First-principles data

Task: estimate the optB88-vdW result for BaGeN$_{2}$ (space group P4/nmm).
Answer: atomic volume 16.2 A^3/atom

Q: What does PET-OMat-S+D3(BJ) (machine-learned potential) give for Mg$_{2}$GeO$_{4}$ (space group P$\bar{3}$m1)?
A: The atomic volume is 11.1 A^3/atom.
Experimentally, Mg2GeO4 (Fd-3m) has a volume of 10.01 Å³/atom (diffraction).

Q: What does r2SCAN give for Au$_{5}$Ag (space group Cmmm) (-1% axial strain in the [010] direction)?
A: The atomic volume is 17.5 A^3/atom.

Q: What does PBEsol give for Zn$_{3}$Hg$_{3}$Se$_{2}$S$_{4}$ (space group Cm)?
A: The atomic volume is 23.2 A^3/atom.

Q: What does HSE06 give for Cd$_{2}$HgZnS$_{4}$ (space group R3m) (+3% axial strain in the [1$\bar{1}$00] direction)?
A: The atomic volume is 24.4 A^3/atom.

Task: estimate the HSE06 result for Sn3Si2C (space group Cm).
Answer: atomic volume 22.4 A^3/atom

Q: What does r2SCAN give for CaAu$_{2}$AgZn$_{2}$ (space group P$\bar{3}$m1)?
A: The atomic volume is 19.0 A^3/atom.

Task: estimate the LDA result for PtRu$_{3}$ (space group Pm$\bar{3}$m).
Answer: atomic volume 13.5 A^3/atom

Q: What does r²SCAN+D3(BJ) give for AlTe (space group R$\bar{3}$m)?
A: The atomic volume is 31.3 A^3/atom.

Task: estimate the LDA result for KNa$_{2}$P (space group Pmmn) (biaxially strained by +1.5% in the (001) plane).
Answer: atomic volume 26.1 A^3/atom

Task: estimate the r2SCAN result for zinc-blende AlAs (biaxially strained by +0.75% in the (110) plane).
Answer: atomic volume 23.1 A^3/atom
Experiment gives unstrained AlAs (F-43m) a volume of 22.67 Å³/atom (diffraction).

Task: estimate the rVV10 result for ZrSnPtS$_{6}$ (space group Cm).
Answer: atomic volume 21.9 A^3/atom

Q: What does PBEsol give for BaSrCuZn (space group R3m)?
A: The atomic volume is 33.3 A^3/atom.

Task: estimate the SOGGA result for Cs4Ca2MgZnAs4 (space group I-42m).
Answer: atomic volume 31.5 A^3/atom

Task: estimate the r²SCAN+rVV10 result for PtNiCuAl$_{3}$ (space group P3m1).
Answer: atomic volume 12.9 A^3/atom

Task: estimate the r²SCAN+rVV10+SOC result for C$_{3}$BrN (space group P2$_{1}$/m) (2 GPa).
Answer: atomic volume 16.0 A^3/atom

Q: What does PBEsol give for SrBiBS$_{4}$ (space group C2/m) (biaxially strained by -1.2% in the (100) plane)?
A: The atomic volume is 21.9 A^3/atom.

Q: What does EAM (force field) give for alpha-Ti?
A: The atomic volume is 17.9 A^3/atom.
Experimentally, it has a volume of 17.64 Å³/atom (diffraction).

Q: What does HSE06 give for Ba$_{2}$TlSbO$_{6}$ (space group I4/m) (8 GPa)?
A: The atomic volume is 14.0 A^3/atom.

Q: What does r2SCAN give for Cu2SnS3 (space group Imm2) (-2% biaxial strain in the (001) plane)?
A: The atomic volume is 19.7 A^3/atom.
When unstrained Cu2SnS3 (Cc) is measured, the volume is 20.11 Å³/atom (diffraction).

Task: estimate the PBEsol result for Rb$_{2}$AgNbO$_{4}$ (space group I$\bar{4}$).
Answer: atomic volume 19.0 A^3/atom

Task: estimate the optB88-vdW result for CuPF6 (space group Fm-3m).
Answer: atomic volume 14.5 A^3/atom

Q: What does PET-OMat-S (machine-learned potential) give for BaLaAuGa (space group F$\bar{4}$3m)?
A: The atomic volume is 30.1 A^3/atom.

Q: What does HSE06 give for Cu$_{2}$CdSiSSe$_{3}$ (space group Cm) (+1.6% axial strain in the [100] direction)?
A: The atomic volume is 22.0 A^3/atom.